DFT results

DFT (r2SCAN) predicts that Ga5AlP2As4 in R3, No. 146 has an atomic volume of 22 Å³/atom.

r²SCAN+SOC predicts that In4N2PAs in R3m, No. 160 has an atomic volume of 21 Å³/atom.

DFT (LDA) gives Pb2Ti3O8 in C2/m, No. 12 an atomic volume of 13 Å³/atom.

r²SCAN+D3(BJ) gives ordered Ta0.5Nb0.5PtS3Se in Cm, No. 8 an atomic volume of 20 Å³/atom.

DFT (LDA) gives L10 CrPt an atomic volume of 13 Å³/atom.

DFT (LDA) predicts that TiReSi in P-62m, No. 189 has an atomic volume of 14 Å³/atom.

GAM predicts that ZrTaB4 in P6/mmm, No. 191 (1/1 superlattice) has an atomic volume of 9 Å³/atom.

HISS gives HfAs in P4/nmm, No. 129 an atomic volume of 19 Å³/atom.

DFT (r2SCAN) gives marcasite-type FeSe2 in Pnnm (+3% biaxial strain in the (010) plane) an atomic volume of 17 Å³/atom. Experiment gives unstrained FeSe2 (Pnnm) a volume of 16.52 Å³/atom (198 K, diffraction).

DFT (r2SCAN) gives WPdPt in Cmcm (+1.2% biaxial strain in the (100) plane) an atomic volume of 15 Å³/atom.

BEEF-vdW predicts that TiW2CN2 in P3m1, No. 156 has an atomic volume of 10 Å³/atom.

PBEsol+D3(BJ) predicts that BaZnO2 in P3121 has an atomic volume of 16 Å³/atom. Measurements on it find a volume of 16.84 Å³/atom (diffraction).

DFT-PBEsol predicts that GaAl2N3 in P3m1 (at 4.5 GPa) has an atomic volume of 11 Å³/atom.

optB88-vdW predicts that ScPtPdIn in F-43m, No. 216 has an atomic volume of 18 Å³/atom.

DFT-PBEsol predicts that ordered InTe0.5S0.5 in Pmn21, No. 31 has an atomic volume of 27 Å³/atom.

r²SCAN+rVV10 gives SiGeTe2I2 in P-1 an atomic volume of 36 Å³/atom.

PET-OMAD-S (machine-learned potential) gives MgLaPdSi2 in F222, No. 22 an atomic volume of 19 Å³/atom.

DFT (LDA) gives PtGaGe in F-43m, No. 216 an atomic volume of 17 Å³/atom.

r²SCAN+D4 predicts that Sr2Bi2O7 in Imma (-0.5% biaxial strain in the (010) plane) has an atomic volume of 15 Å³/atom.

hybrid DFT (HSE06) gives Mn3PtC in P-4m2, No. 115 (remark: doubtful) an atomic volume of 13 Å³/atom.

hybrid DFT (HSE06) gives TiAg2 in P4/nmm an atomic volume of 17 Å³/atom.

DFT (r2SCAN) predicts that In4NAs3 in Amm2, No. 38 (under biaxial strain of -1.5% in the (001) plane) has an atomic volume of 25 Å³/atom.

DFT (r2SCAN) predicts that Pb5SnS4Se2 in P-3m1 (-1.2% biaxial strain in the (11-20) plane) has an atomic volume of 27 Å³/atom.

hybrid DFT (HSE06) gives Sr2PdPtSn6 in Amm2, No. 38 an atomic volume of 26 Å³/atom.

DFT (LDA) predicts that HfTaGe in Ima2, No. 46 has an atomic volume of 17 Å³/atom.

r²SCAN+D3(BJ)+SOC predicts that Cs2AgRhCl6 in P-3m1, No. 164 has an atomic volume of 28 Å³/atom.

vdW-DF-C09 predicts that NaCuHgSnSe4 in I-4, No. 82 (under biaxial strain of +1.2% in the (110) plane) has an atomic volume of 28 Å³/atom.

DFT (r2SCAN) gives IrPt2 in I4/mmm, No. 139 an atomic volume of 15 Å³/atom.

r²SCAN-L predicts that Mg2PbSe3 in C2/m has an atomic volume of 23 Å³/atom.

DFT-PBEsol gives Sr6AlFeO2 in Fm-3m, No. 225 (remark: doubtful) an atomic volume of 26 Å³/atom.

r²SCAN+rVV10 predicts that Mg3Pt6CoNi2 in C2/m has an atomic volume of 14 Å³/atom.

DFT-PBEsol predicts that RbLaO2 in R-3m has an atomic volume of 19 Å³/atom. In experiments on RbLaO2 (R-3m), the volume is 19.82 Å³/atom (diffraction).